{"compound": "U3O8", "space_group": "Cmmm", "system": "+2.25% biaxial strain in the (010) plane, other dimensions held", "measured": "U3O8 (Amm2): band gap = 1.89 eV (film, UV-vis spectroscopy)", "method": "PBEsol+SOC", "remark": "doubtful", "calculated band-gap energy [eV]": 0.00}
{"compound": "carbon dioxide", "space_group": "R-3c", "system": "external pressure of 0.5 GPa", "method": "r²SCAN+rVV10", "calculated band-gap energy [eV]": 7.32}
{"compound": "Tl2S", "space_group": "C2/m", "measured": "Tl2S (R-3): band gap = 1.0 eV (approximate)", "method": "r²SCAN", "calculated band-gap energy [eV]": 0.56}
{"compound": "lutetium triiodide", "space_group": "P6_3/m", "measured": "LuI3 (R-3): band gap = 4.2 eV", "method": "r²SCAN+D3(BJ)", "calculated band-gap energy [eV]": 2.71}
{"compound": "PbO", "space_group": "F-43m", "measured": "PbO (phase not stated): band gap = 2.8 eV", "method": "HSE", "calculated band-gap energy [eV]": 1.03}
{"compound": "Co2 Ir1 Nb1", "space_group": "Amm2", "system": "+2% axial strain along [010] at fixed cross-section", "method": "optB88-vdW", "calculated band-gap energy [eV]": 0.00}
{"compound": "ordered Ga0.875Al0.125Te0.375Se0.625", "space_group": "P3m1", "system": "+1.5% biaxial strain parallel to (0001)", "method": "HSE06+D3(BJ)", "calculated band-gap energy [eV]": 1.02}
{"compound": "C10H7Sb3", "space_group": "P-1", "method": "HISS", "calculated band-gap energy [eV]": 1.12}